DFT results

[r2SCAN+U] MgCd₂FeSn₂O₈ in C2/m, monoclinic: calculated band-gap energy = 0.08 eV
[HSE] Ba₂Ni₂O₅ in R-3m, rhombohedral: calculated band-gap energy = 3.12 eV
[r2SCAN+rVV10] LaY₂P₃ in Immm, orthorhombic: ρ_calc = 4.65 g/cm^3, energy relative to the most stable decomposition products = 27 meV/atom, crystal binding energy relative to isolated atoms = 5.76 eV/atom, D(E_F) = 0.06 per eV per atom
[r2SCAN+U] ZnMn₄O₅ in I-4, tetragonal: energy lowering from the most stable collinear to a spiral spin structure = 7.2 meV per magnetic atom, twist rate of the spin spiral = 205 ° per nm, spin-spiral period = 18 Å, canting angle from collinear alignment of the spin spiral's closest spins that rotate relative to each other = 73 degrees
[r²SCAN] Ba₂ZrO₄ in P2₁/c, monoclinic: magnetic moment per atom = 0.00 μB/atom
[HSE] AgNb₂Br₂F₁₂ in P-1, triclinic: calculated band-gap energy = 1.62 eV
[r2SCAN+rVV10] Te₂S₄ in C2/m, monoclinic: V/N = 27.6 Å3/atom
[r2SCAN+rVV10] SiP2N4S in P21/c: V/N = 12.9 Å3/atom
[r2SCAN+rVV10] orthorhombic antimony trisulfide: V/N = 26.1 Å3/atom; vs experimental value: volume 24.37 Å³/atom (diffraction)
[r²SCAN] CoMnGaCrN₄ in P4/nmm, tetragonal: V/N = 8.8 Å3/atom
[r²SCAN] Mn₄Fe₂GaGe in Amm2, orthorhombic: bulk modulus B = 105 GPa
[r²SCAN] W₂ReSi in P4₂/mmc, tetragonal: magnetic moment per atom = 0.00 μB/atom
[r²SCAN] Li7Fe4Co4As8 in Pmm2: ρ_calc = 5.12 g/cm^3, crystal binding energy relative to isolated atoms = 3.54 eV/atom, D(E_F) = 0.358 per eV per atom
[r²SCAN] Fe₂Al₅Ge₃ in Amm2, orthorhombic: highest magnetic moment on any atom = 1.13 μB, magnetization = 0.00 T, spin polarization ratio at the Fermi energy (absolute value) = 14 %, ferromagnetic stabilization energy relative to the lowest competing magnetic order = -512 meV per magnetic atom
[r2SCAN+D4] Ag₂HgGeTe₄ in I-42m, tetragonal: shear modulus G = 14 GPa, Young's modulus (Y) = 37 GPa
[r2SCAN+U+rVV10] Mn₃C₆N₈S₃ in P-6, hexagonal (remark: the magnetic order is undecided): magnetic moment per atom = 0.25 μB/atom
[r²SCAN] LiFe₄N₄ in I4/m, tetragonal: shear modulus G = 34 GPa, Young's modulus (Y) = 92 GPa
[r2SCAN+rVV10] yttrium carbodiimide in R-3c, rhombohedral: ρ_calc = 2.80 g/cm^3, crystal binding energy relative to isolated atoms = 6.45 eV/atom
[r²SCAN] NdInVN₃ in P4/nmm, tetragonal (remark: 4f moments left out): magnetic moment per atom = 0.00 μB/atom
[HSE] Cu₂MgIn₂S₅ in Cm, monoclinic: ΔE_f = -0.81 eV/atom
[r2SCAN+rVV10] AsSe2 in C2: magnetic moment per atom = 0.00 μB/atom
[r²SCAN] silver antimony sulfide in C2/c, monoclinic: shear modulus G = 14 GPa, Young's modulus (Y) = 39 GPa
[r²SCAN] Al₃NbO₆ in P1, triclinic: calculated band-gap energy = 1.88 eV
[r²SCAN] antimony tetroxide (101) in C2, monoclinic: surface energy per unit area = 0.55 J/m2
[r²SCAN] VSi₃C₃H₂S₂ in P3m1, trigonal: ΔE_f = -0.43 eV/atom
[r2SCAN+rVV10] OsSe₆ in C2/c, monoclinic: ΔE_f = -0.03 eV/atom
[r2SCAN+rVV10] Ge₂WSe₇ in C2, monoclinic: ρ_calc = 5.59 g/cm^3, energy relative to the most stable decomposition products = 69 meV/atom, crystal binding energy relative to isolated atoms = 3.84 eV/atom
[r2SCANh] Fr₂AgInF₆ in Fm-3m, cubic: ΔE_f = -2.63 eV/atom
[r²SCAN] MnCoIr₂ in P4/mmm, tetragonal: ρ_calc = 15.72 g/cm^3, energy relative to the most stable decomposition products = 62 meV/atom, crystal binding energy relative to isolated atoms = 5.73 eV/atom, D(E_F) = 0.65 per eV per atom
[r²SCAN] KTl₃Co₈S₈ in P4/mmm, tetragonal: ΔE_f = -0.47 eV/atom
[r2SCAN+U+rVV10] CuO in Pbcm: highest magnetic moment on any atom = 0.65 μB, magnetization = 0.00 T, ferromagnetic stabilization energy relative to the lowest competing magnetic order = -64 meV per magnetic atom; vs experimental value: CuO (phase not stated): ordered moment 0.68 μB (for Cu, very low temperature)
[r2SCAN+rVV10] Gd₂SnO₅ in P2₁/c, monoclinic: V/N = 12.7 Å3/atom